First-principles data

We ran DFT (PBEsol) on Ag₂SnSbTe₄ [P2/m, #10] and found that its volume is 26.6 A^3/atom. We ran MACE-MPA-0 (machine-learned potential) on WNi₄ [I4/m, #87] and found that its volume is 11.8 A^3/atom. As measured, WNi4 (I4/m) has a volume of 11.67 Å³/atom (diffraction). We ran DFT (PBEsol) on RhZn₇ [Fm3̄m, #225] and found that its volume is 13.6 A^3/atom. When Au7Pd2In2 [C2/m] is calculated with DFT (PBEsol), the volume is 18.4 A^3/atom. When TaPt [Pmma, #51] is calculated with HSE06 hybrid DFT, the volume is 16.1 A^3/atom. We ran r2SCAN meta-GGA on Ni₂SnSb [P6̄m2, #187] and found that its volume is 17.0 A^3/atom. We ran r2SCAN meta-GGA on Fe₆In₂N [Fm3̄m, #225] (remark: doubtful) and found that its volume is 12.9 A^3/atom. We ran TM on SrSi₄O₉ [P6̄c2, #188] and found that its volume is 11.9 A^3/atom.